r2SCAN+rVV10 predicts that the (001) face of K3BrCl2 (Immm) has a surface energy σ of 0.20 J m-2.

an optimally tuned hybrid (PBE-based, with a spin-orbit correction) predicts that NaInNb(PO4)3 (R3c) has an excess of the minimum direct energy gap over Eg as predicted by the optimally tuned hybrid of 0.00 eV.

In experiments on BaCu2SnS4 (P3121), the band gap is 1.96 eV (powder). HSE06 gives BaCu2SnS4 (CBTS) (P3_121) a calculated band-gap energy of 1.60 eV.

Boltzmann equation in r2SCAN+U, with Hg's mass set to 58.9 gives HgFe2O4 (mercury ferrite) (Fd-3m) (temperature: 300, mass of: Hg, mass: 58.9) a mean relative phonon linewidth at 300 K (BTE, r2SCAN+U, one element's mass changed) of 3.58 %, a relative coherence contribution to the lattice thermal conductivity at 300 K (BTE, r2SCAN+U, mass of one element modified) of 11.23 %, a τ_4ph⁻¹/τ_tot⁻¹ of heat-carrying modes (300 K, BTE, r²SCAN+U, modified mass for one element) of 12.5 % and a phonon mean free path at 50% cumulative lattice thermal conductivity at 300 K (BTE, r2SCAN+U, one element's mass changed) of 32.2 nm.

Boltzmann equation in r2SCAN, with La's mass set to 45 predicts that La2Sc2Ga2O (I4/mmm) (temperature: 300, mass of: La, mass: 45.0) (remark: without scattering by electrons; metallic, and in good metals electrons carry most of the heat; the lattice part leaves out scattering by electrons, so may be too high) has a b-direction κph at 300 K from the Peierls–Boltzmann equation at the r²SCAN level, with one element assigned a different atomic mass of 12.60 W/(m·K) and a lattice thermal conductivity along the c axis at 300 K (BTE, r2SCAN, one element's mass modified) of 3.52 W/(m·K).

r²SCAN predicts that the (211) face of TiVTc2 (Fm-3m) has a work function of 4.03 eV.

r2SCAN+rVV10 gives K2Sb4S7 (C2/c) a density ρ of 3.75 g cm⁻³, an energy above the lowest-energy combination of other phases of -5 meV per atom and a cohesion energy of 3.33 eV/atom.

r2SCAN+rVV10 predicts that Cs6SiS4 (P6_3mc) (remark: the magnetic order is undecided) has a net magnetization of 0.14 μB per atom.

r2SCAN with independent particles and HSE06's gap, where absorption reaches 1 per μm predicts that Zn3In2O6 (P1) has an absorption onset (α = 1 μm⁻¹) of 2.50 eV.

PBEsol, with the gap widened to HSE06's gives Ba2OTe (P4/nmm) an ion-clamped dielectric constant (Eg increased to the HSE06 value) of 4.8 and a static dielectric constant with the band gap corrected to the HSE06 value of 19.5.

r2SCAN+U predicts that AgCr(SO4)2 (C2/m) has a density ρ of 3.91 g cm⁻³ and an energy above the lowest-energy combination of other phases of -2 meV per atom.

r²SCAN predicts that ScZr3N4 (Pm-3m) has a density ρ of 6.55 g cm⁻³, an energy above the lowest-energy combination of other phases of 5 meV per atom, a cohesion energy of 7.05 eV/atom and a density of states at the Fermi level of 0.28 per eV per atom.